Calculated properties

formula, space group, case, functional, remark, result, expt.
InSe, I4/mmm, +1% biaxial strain in the (001) plane, LDA, -, volume 23.8 Å³ per atom, -
Hf2VNiSi4, Pmm2, -, LDA, doubtful: it includes the strain energy of another functional's geometry, formation energy -0.44 eV per atom, -
B7NP6, I-4m2, -, r²SCAN, -, formation energy -0.40 eV per atom, -
Hf2MoIn, P4/mmm, -, r²SCAN, -, density of states within about 0.2 eV of the Fermi level 0.501 states/eV per atom; mean Fermi velocity 4.471 10⁵ m/s; shear modulus (Hill average) 60.77 GPa; Young's modulus (Hill average) 158.3 GPa; elastic constant C11 224.9 GPa; elastic constant C12 98.17 GPa, -
SnCu3O4, Amm2, -, RPA@r2SCAN, doubtful: it includes the strain energy of another functional's geometry, energy relative to the I-42m order 36.66 meV/atom, -
CrWN2, Pmm2, "(001) plane strained biaxially by +1.6%, remaining dimensions unchanged", r²SCAN, -, "density of states within about 0.2 eV of the Fermi level 0.679 states/eV per atom; mean Fermi velocity 3.121 10⁵ m/s; energy relative to the unstrained cell 13.71 meV/atom; mean in-plane stress, positive in tension 14.56 GPa", -
Na2CaSiSe4, I-42m, -, r²SCAN, -, volume 26.3 Å³ per atom, -
AgCuZn4, C2/m, -, r2SCAN-L, -, density of states within about 0.2 eV of the Fermi level 0.209 states/eV per atom, -
WCr2PtC, P4/mmm, at the lattice parameters of WCr2PtN, SCAN, -, density of states within about 0.4 eV of the Fermi level 0.555 states/eV per atom; largest spin moment on one atom 2.039 μB, -
C28H16N2, C2/c, under an applied pressure of 3 GPa, vdW-DF2, -, volume 9.1 Å³ per atom, "C28H16N2 (C2/c) at ambient pressure: volume = 10.38 Å³/atom (190 K, diffraction)"
K3VTe4, I-43m, -, PET-OMAD-S (machine-learned potential), without LO-TO splitting, highest zone-center phonon 300 cm⁻¹, -
ZrTa6C7, C2/m, -, r²SCAN, -, formation energy -0.79 eV per atom, -